Calculated properties

[hybrid DFT (HSE06)] Ba1 H1 I1 Pt1 (space group #160): computed smallest direct band-gap energy Eg,dir = 3.93 eV, theoretical density = 5.77 g/cc, formation energy with respect to competing phases = 200 meV/atom
[DFT (r2SCAN)] phosphoric anhydride (P₄O₁₀) (space group #161): computed smallest direct band-gap energy Eg,dir = 6.64 eV
[hybrid DFT (HSE06)] α-hafnium nitride iodide: computed smallest direct band-gap energy Eg,dir = 2.63 eV
[hybrid DFT (HSE06)] silver lanthanum double molybdate (LaAgMo₂O₈) (space group #82): computed smallest direct band-gap energy Eg,dir = 4.07 eV
[hybrid DFT (HSE06)] cubic perovskite potassium magnesium trichloride: computed smallest direct band-gap energy Eg,dir = 6.21 eV, theoretical density = 2.27 g/cc, formation energy with respect to competing phases = 22 meV/atom; vs measured: KMgCl3 (phase not stated): density 2.2 g/cm³
[hybrid DFT (HSE06)] Ge1 Pb1 S2 (space group #26): computed smallest direct band-gap energy Eg,dir = 1.81 eV
[hybrid DFT (HSE06)] Bi1 Br2 O1 (space group #12): computed smallest direct band-gap energy Eg,dir = 2.49 eV
[hybrid DFT (HSE06)] Cs3Bi2Cl9 (space group P-3m1): computed smallest direct band-gap energy Eg,dir = 3.84 eV; vs measured: Cs3Bi2Cl9 (Pnma): smallest direct gap 4.42 eV (295 K, continuum onset)
[hybrid DFT (HSE06)] Ag3 Bi1 O3 (space group #80): computed smallest direct band-gap energy Eg,dir = 2.66 eV
[hybrid DFT (HSE06)] Br1 Cl5 Cs2 Sn2 (space group #26): computed smallest direct band-gap energy Eg,dir = 2.88 eV, computed Eg^SOC = 2.75 eV
[hybrid DFT (HSE06)] As4 Ba4 Cd1 Zn1 (space group #23): computed smallest direct band-gap energy Eg,dir = 1.33 eV
[hybrid DFT (HSE06)] ilmenite-type zinc metatitanate (space group #148): computed smallest direct band-gap energy Eg,dir = 4.78 eV; vs measured: band gap 3.06 eV
[hybrid DFT (HSE06)] Au1 Ca1 H1 (space group #129): computed smallest direct band-gap energy Eg,dir = 0.74 eV, computed Eg^SOC = 0.54 eV, theoretical density = 7.49 g/cc, formation energy with respect to competing phases = 57 meV/atom
[hybrid DFT (HSE06)] titanium(IV) oxybromide (TiOBr₂) (space group #44): computed smallest direct band-gap energy Eg,dir = 2.71 eV
[hybrid DFT (HSE06)] Ag1 Au1 Cs3 I5 (space group #62): computed smallest direct band-gap energy Eg,dir = 3.58 eV, computed Eg^SOC = 3.44 eV
[DFT (r2SCAN)] CaB2O2S2 (space group R-3): computed smallest direct band-gap energy Eg,dir = 4.60 eV